First-principles data

compound & symmetry & case & theory & remark & result & measured \\
\hline
CrMoN2 & P4/mmm & - & WC & doubtful: it includes the strain energy of another functional's geometry & formation enthalpy -0.35 eV per atom & - \\
In4Te2SeS & P3m1 & P3m1-ordered, unlike-pair fraction 12% & PET-MAD-S 1.6+D3(BJ) (machine-learned potential) & - & total energy minus that of the P3m1 configuration in which 25% of pairs are unlike 2.228 meV atom⁻¹ & - \\
LiTaO3 & Cmcm & -3% biaxial strain in the (100) plane & PET-OMAD-S (machine-learned potential) & without LO-TO splitting & highest optical phonon frequency at Γ 909 cm^-1 & - \\
Ga3AlO6 & R3 & +1.5% uniaxial deformation along [0001], cell otherwise fixed & RPBE & - & theoretical lowest direct bandgap 3.538 eV & Al0.5Ga1.5O3 (alloy, monoclinic beta, C2/m): band gap = 5.15 eV (film, XPS energy loss onset) \\
Al5InAs3P3 & P1 & [100] axis strained uniaxially by +1.2% & GGA-PBEsol & - & ΔE vs. the undeformed cell 1.061 meV atom⁻¹; uniaxial stress (+ tensile, − compressive) 1.285 GPa & - \\
MnFePt2Ni4 & C2/m & +2.25% uniaxial deformation along [001], cell otherwise fixed & GGA-PBEsol & - & DOS near E_F (about ±0.2 eV) 0.740 states/eV per atom; spin polarization near the Fermi level -40.95 %; maximum spin magnetic moment on a single atom 3.440 Bohr magnetons & - \\
La2RuVO6 & P4/mmm & at 2.5 GPa & GGA-PBE & doubtful & total magnetic moment per atom 0.11 μB/atom & - \\
Ni2SeTe & P-3m1 & on the lattice of Cr2SeTe & GGA-PBE & - & total magnetic moment per atom 0.11 μB/atom & - \\